Q: What does HSE06 give for MoPtAl2 (P4/mmm) (-3% biaxial strain in the (001) plane)?
A: The near-Fermi-level density of states (DOS, window half-width ≈ 0.2 eV) is 0.271 states/eV per atom, the Fermi-surface average of vF is 4.552 10⁵ m/s, the energy relative to the unstrained structure is 31.52 meV per atom and the mean in-plane stress σ∥ (positive = tensile) is -11.52 GPa.

Q: What does LDA give for CdZn₃STe₃ (R3m)?
A: The mean atomic volume is 26 Å³ per atom.

Task: estimate the DD-PBE0+SOC result for Mg2LaTaO6 (P21/c).
Answer: calculated lowest direct bandgap 6.381 eV

Q: What does LDA give for Be₄Te₃O (P4̄3m)?
A: The mean atomic volume is 17 Å³ per atom.

Q: What does HSE06 give for Ca₂SbH (P4/nmm)?
A: The calculated energy band gap is 1.0 eV.

Q: What does PBEsol give for Sc2InGaO6 (P-3m1) (-3% uniaxial strain along [0001])?
A: The mean atomic volume is 12 Å³ per atom.

Q: What does r2SCAN give for SrMg (Pmma)?
A: The near-Fermi-level density of states (DOS, window half-width ≈ 0.4 eV) is 0.862 states/eV per atom and the largest normal-mode wavenumber at the simulation cell's Brillouin-zone center is 171.3 cm-1.

Task: estimate the r2SCAN result for Y₂GeO₅ (Cmc2₁) ((001) in-plane biaxial strain of +2%).
Answer: maximum first-shell Y–neighbour separation r_max 2.455 angstrom and (001) out-of-plane strain -0.904 %

Q: What does DD-r2SCANH give for ScGaAl₂N₄ (P4̄2m) (under uniaxial strain of -4.5% in the [001] direction)?
A: The calculated lowest direct bandgap is 5.150 eV.

Task: estimate the r2SCAN+D3(BJ) result for SnAs (C2/m).
Answer: mean atomic volume 28 Å³ per atom

Task: estimate the r2SCAN result for InGaAlN₃ (P3m1) ((112̄0) in-plane biaxial strain of -2%).
Answer: mean atomic volume 12 Å³ per atom

Q: What does PET-OMAD-S (machine-learned potential) give for Pb7S2Se2Te3 (C2/m)?
A: The G_Hill is 23.78 GPa, the VRH Young's modulus is 60.68 GPa, the Hill-averaged Poisson ratio is 0.276, the longitudinal wave speed cL in a polycrystal is 3.061 km s⁻¹, the transverse acoustic velocity vT in polycrystalline form is 1.702 km s⁻¹ and the Debye temperature ΘD from the average sound velocity is 182.2 K.

Q: What does PET-OMat-S (machine-learned potential) give for Ru (R-3m)?
A: The mean atomic volume is 14 Å³ per atom.
Experimentally, Ru (P63/mmc) has a volume of 13.57 Å³/atom (diffraction).

Q: What does OFR2 give for LaCu₂InO₄ (P3̄m1) ((0001) in-plane biaxial strain of -1.5%)?
A: The energy relative to the unstrained structure is 3.339 meV per atom and the mean in-plane stress σ∥ (positive = tensile) is -2.438 GPa.

Q: What does r2SCAN-L give for MnAu₇ (I4/mmm)?
A: The mean atomic volume is 18 Å³ per atom.

Q: What does r2SCAN give for InAl3AsSb3 (R3m)?
A: The lowest zone-center optical phonon frequency (negative if imaginary) is 35.29 cm-1, the directionally averaged lattice thermal conductivity κL at 300 K is 14.72 W/(m K), the lattice thermal conductivity perpendicular to the c axis at 300 K is 17.85 W/(m K) and the isotropic average of the lattice thermal conductivity tensor at 300 K in the absence of isotopic disorder is 14.89 W/(m K).

Task: estimate the HISS result for RuCu₈ (I4/mmm) (external pressure of 3 GPa).
Answer: calculated energy band gap 0.0 eV

Q: What does LDA give for Sc2InSbTe6 (Cm)?
A: The ΔEf is -0.7 eV per atom.

Q: What does WC give for W₃Si₄ (I4/mmm)?
A: The mean atomic volume is 14 Å³ per atom.

Q: What does PBEsol give for LaZn2Ge2 (P-3m1) (remark: without LO-TO splitting)?
A: The top zone-centre optical mode is 207 cm-1.

Task: estimate the optB88-vdW result for Sc₂HfPd (P4/mmm).
Answer: near-Fermi-level density of states (DOS, window half-width ≈ 0.2 eV) 1.128 states/eV per atom and Fermi-surface average of vF 3.086 10⁵ m/s

Task: estimate the LDA result for GeSi2 (Imma) (+0.5% uniaxial strain along [010]).
Answer: energy relative to the unstrained structure 0.226 meV per atom and uniaxial tensile stress (negative in compression) 0.759 GPa

Q: What does vdW-DF3-opt2 give for Zn2CdHgS3Se (Pm)?
A: The ΔEf is -0.6 eV per atom.

Task: estimate the r2SCAN result for Ag₂AuCu (P4/mmm).
Answer: ρ0λ within the basal plane 8.273 10⁻¹⁶ Ω m² and ρλ along the c-axis 9.460 10⁻¹⁶ Ω m²

Q: What does HSE06 give for K₂TlInI₄ (P2/m)?
A: The calculated energy band gap is 3.3 eV.

Task: estimate the r2SCAN+D3(BJ) result for ScBiSbInO₆ (R3) (external pressure of 2 GPa).
Answer: total (electronic + ionic) dielectric constant 18

Task: estimate the r2SCAN result for Ca₄PBiBrCl (P2/m).
Answer: direction-averaged hole mass mh (harmonic mean) 0.464 m0 and largest normal-mode wavenumber at the simulation cell's Brillouin-zone center 260.6 cm-1

Q: What does rev-vdW-DF2 give for CsAlS₂ (C2/c) (under uniaxial strain of +1.6% in the [010] direction)?
A: The energy relative to the unstrained structure is 0.488 meV per atom and the uniaxial tensile stress (negative in compression) is 0.320 GPa.

Task: estimate the r2SCAN result for 33R-SiC (R3m) (-0.5% biaxial strain in the (11-20) plane).
Answer: lowest zone-center optical phonon frequency (negative if imaginary) 85.95 cm-1

Q: What does LDA give for NaTlFe2S4 (Cm) (remark: not the ground state; doubtful: the cell and its end members may not have kept one structure)?
A: The TlFeS₂–NaFeS₂ mixing energy (C2/m endmembers as reference) is 23.61 meV per atom.

Q: What does PBEsol give for Ca₄Cu₄As₂BiSb (Imm2)?
A: The bulk elastic modulus is 61 GPa.

Task: estimate the PBEsol result for Sc₄As₃Se (Cmmm) (remark: without LO-TO splitting).
Answer: top zone-centre optical mode 272 cm-1